DFT results

* 1T-MnO$_{2}$ in P$\bar{3}$m1, trigonal, compare: structure: GGA-PBE volume in PBE 13.15 Å³ per atom, formation energy in PBE -1.633 eV per atom, largest moment on an atom in PBE 2.52 μB [experimental value: MnO2 (P42/mnm): volume = 9.26 Å³/atom (diffraction); MnO2 (pyrolusite, β, P42/mnm): formation enthalpy = -520.03 kJ/mol]
* GdPtSn in F$\bar{4}$3m, cubic, compare: structure: GGA-PBE volume in PBE 25.12 Å³ per atom, formation energy in PBE -0.985 eV per atom, largest moment on an atom in PBE 7.03 μB